We ran SCAN on Fe2AsCl (space group R3m) and found that its calculated band gap is 0.0 eV.

In experiments on SrZrO3 (Pnma) at ambient pressure, the density is 5.45 g/cm³. When SrZrO3 (space group Cmcm) (at 7.5 GPa) is calculated with DFT (r2SCAN), the lattice constant a is 8.052 Å, the lattice constant b is 8.179 Å, the lattice constant c is 8.127 Å, the density is 5.631 g/cm³, the mean distance to the nearest neighbour is 2.167 Å and the shortest distance from Zr to its first shell of neighbours is 2.072 Å.

We ran DFT (r2SCAN) on IrCo5Ni (space group I4mm) and found that its volume is 11 Å³ per atom.

We ran DFT (r2SCAN) on Mg5S3Se2 (space group Cm) (remark: doubtful) and found that its hole mass (harmonic mean over directions) is 0.937 m_e.

We ran DFT-PBEsol on CuMn2NbO6 (space group R3) and found that its net moment is 0.2 μB per atom.

When Au2HgSnSSe3 (space group Cm) is calculated with PET-OMAD-S (machine-learned potential), the energy of formation is -0.1 eV per atom.

We ran DFT (r2SCAN) on Mg2IrZnO6 (space group R3) (+3% shear strain between [11-20] and [0001]) and found that its mean distance to the nearest neighbour is 1.961 Å, its shortest distance from Ir to its first shell of neighbours is 1.926 Å and its longest distance from Ir to its first shell of neighbours is 1.973 Å.

When SrTaCl7 (space group P21/m) is calculated with TASK, the calculated smallest direct gap is 3.172 eV.

When Al4Te2SeS (space group R3m) is calculated with DFT (LDA), the mean electron mass is 0.39 electron masses.

In experiments on CrSi2 (P6222), the highest zone-centre phonon is 456 cm⁻¹ (the highest Raman-active mode, at 295 K, by Raman spectroscopy, on a single crystal). We ran DFT (LDA) on chromium disilicide (space group Fddd) (remark: without LO-TO splitting) and found that its top optical phonon is 512 cm⁻¹.

We ran r²SCAN+SOC on ordered Mg0.5Cd0.5S0.5Se0.5 (space group R3m) and found that its mean electron mass is 0.19 electron masses.

When SnCd6Se5Te2 (space group R3m) is calculated with DFT-PBEsol, the volume is 31 Å³ per atom.

We ran hybrid DFT (HSE06) on Li2RaGeSe4 (space group I-42m) ([100] axis strained uniaxially by -0.8%) and found that its calculated band gap is 2.5 eV.

We ran DFT-PBEsol on Hf2FeIr3 (space group Cmmm) and found that its energy of formation is -0.7 eV per atom.

When C10H8Br2Cl2N2Pt (space group P-1) is calculated with optB88-vdW, the calculated smallest direct gap is 1.863 eV.

When CoPtNi2Si4 (space group Amm2) (Amm2 order with 60% unlike pairs) is calculated with DFT (r2SCAN), the volume is 12 Å³ per atom.

We ran r²SCAN+D3(BJ) on C2N2O (space group Pbca) and found that its calculated band gap is 5.6 eV.

When YCrFeCoC (space group Pmmm) (-3% equibiaxial strain in (001)) is calculated with DFT-PBEsol, the net moment is 0.3 μB per atom.

When ordered Hf0.5Zr0.5Si (space group P4/mmm) (+3% [100] uniaxial strain, lateral dimensions fixed) is calculated with DFT (LDA), the density of states within about 0.2 eV of the Fermi level is 0.263 states/eV per atom and the mean Fermi velocity is 3.773 10⁵ m/s.

We ran HSE06+D3 on carbon diselenide (space group P42/mnm) (under 4 GPa pressure) and found that its calculated smallest direct gap is 2.281 eV, its elastic constant C11 is 24.25 GPa, its elastic constant C12 is 24.33 GPa, its elastic constant C13 is 17.79 GPa, its elastic constant C33 is 29.55 GPa and its elastic constant C44 is 8.10 GPa.

When CsRbIrCl4Br2 (space group I-4m2) (+2.4% equibiaxial strain in (001)) is calculated with optB88-vdW, the calculated band gap is 0.0 eV.

When ScPtSi (space group I41md) is calculated with MACE-MPA-0 (machine-learned potential), the energy of formation is -1.0 eV per atom.

When SnGe10C3 (space group Imm2) is calculated with BEEF-vdW, the density of states within about 0.4 eV of the Fermi level is 0.187 states/eV per atom.

When Co2TiSi2 (space group I4/mmm) is calculated with DFT-PBEsol, the energy of formation is -0.7 eV per atom.